## AlAs3In2 (I-4m2), (100)-oriented surface, 6.4 Å film
PBE0@PBE results
calculated smallest direct gap: 2.159 eV

## anti-CdCl2-type Cs2O (R-3m)
DFT (PBE) results
calculated smallest direct gap: 1.498 eV
expt.: smallest direct gap = 2.2 eV (powder, 4.2 K, optical absorption)